Simulation summary

1. NiIn5 in I4/mcm, No. 140, +0.75% biaxial strain in the (001) plane: DFT-PBEsol density of states N(E) averaged over approximately EF ± 0.4 eV 0.351 states/eV per atom, total energy per atom referenced to zero strain 0.412 meV atom⁻¹, average in-plane stress (tensile positive) 0.363 GPa
2. CuCr2SnO6 in R3, No. 146: TPSS (remark: doubtful: it includes the strain energy of another functional's geometry) heat of formation -1.56 eV atom⁻¹
3. Co2Ag3Cu2 in C2/m, No. 12: TM (remark: doubtful: it includes the strain energy of another functional's geometry) heat of formation 0.29 eV atom⁻¹
4. LiNbO3-type ZnPbO3: r²SCAN+rVV10 V/N 12.1 A^3/atom
5. Na2LiCa6N3Te3 in C2/m: PET-OMat-S (machine-learned potential) polycrystalline shear modulus in the Voigt-Reuss-Hill approximation 39.23 GPa, VRH Young's modulus 93.19 GPa, isotropic Poisson ratio (VRH) 0.188, polycrystalline P-wave velocity 5.298 km/s, S-wave velocity of the polycrystalline material 3.285 km/s, Debye temperature (elastic) 385.6 K
6. Sc4Sb2PTe in P4/mmm: DFT-r2SCAN V/N 23.8 A^3/atom
7. Rb2LiAsF6 in Fm-3m, No. 225, -3.6% uniaxial strain along [001]: DFT-PBEsol conduction-band effective mass 1.36 mₑ
8. C5H4Br2OS2 in C2/c, at 3 GPa: r²SCAN+D3(BJ) V/N 12.8 A^3/atom; vs experiment: C5H4Br2OS2 (C2/c) at ambient pressure: volume 15.00 Å³/atom (100 K, diffraction)
9. Sr3Al2SnGe in Imm2: DFT-PBEsol V/N 29.2 A^3/atom
10. PdCo3SiGe3 in Cm, No. 8, -0.8% biaxial strain in the (100) plane: HISS density of states N(E) averaged over approximately EF ± 0.2 eV 0.208 states/eV per atom, total energy per atom referenced to zero strain 1.158 meV atom⁻¹, average in-plane stress (tensile positive) -1.941 GPa
11. NbMo11 in Immm, No. 71: MACE-MPA-0 (machine-learned potential) V/N 15.9 A^3/atom
12. Nb2Sn3S10 in C2/m, No. 12: HSE06+D3(BJ) calculated smallest direct gap 0.597 eV, directionally averaged hole effective mass (harmonic mean) 0.716 mₑ
13. Mg2VTaN4 in P2/m, No. 10: DFT-r2SCAN magnetization M 0.00 μB/atom
14. Pd6NiAg in P4/mmm, No. 123: MACE-MPA-0 (machine-learned potential) V/N 15.3 A^3/atom
15. MoFeGaC in P-3m1, No. 164: DFT-r2SCAN magnetization M 0.35 μB/atom
16. Y2CoPdC in P4/mmm, No. 123: PBEsol+SOC density of states N(E) averaged over approximately EF ± 0.2 eV 0.483 states/eV per atom
17. In2SiO5 in Pnma, No. 62, on the lattice of Y2SiO5: DFT-r2SCAN (remark: doubtful) directionally averaged hole effective mass (harmonic mean) 4.001 mₑ
18. TiAl3-type Pd3In in I4/mmm: AM05 calculated electronic band gap 0.00 eV
19. demicheleite-(Br) (BiSBr) in Pnma, +1.2% biaxial strain in the (010) plane: GLLB-SC conduction-band effective mass 0.48 mₑ
20. KInPo in P21/m: PET-MAD-S 1.6 (machine-learned potential) (remark: without LO-TO splitting) top zone-centre optical mode 170 cm^-1
21. TaMo15 in Pm-3m, No. 221, +0.5% biaxial strain in the (001) plane: DFT-PBEsol density of states N(E) averaged over approximately EF ± 0.4 eV 0.603 states/eV per atom, total energy per atom referenced to zero strain 1.281 meV atom⁻¹, average in-plane stress (tensile positive) 2.716 GPa
22. Pt3Fe2Ni2 in Imm2, No. 44, at 15 GPa: DFT-HSE06 density of states N(E) averaged over approximately EF ± 0.2 eV 0.371 states/eV per atom, DOS spin polarization near EF -38.78 %, largest local magnetic moment (spin contribution) 3.293 Bohr magnetons
23. ZrTaNbMoS8 in Cm, No. 8: MS0 density of states N(E) averaged over approximately EF ± 0.4 eV 0.489 states/eV per atom
24. WMoPAs3 in Cm, No. 8: PET-OMat-S (machine-learned potential) (remark: without LO-TO splitting) top zone-centre optical mode 362 cm^-1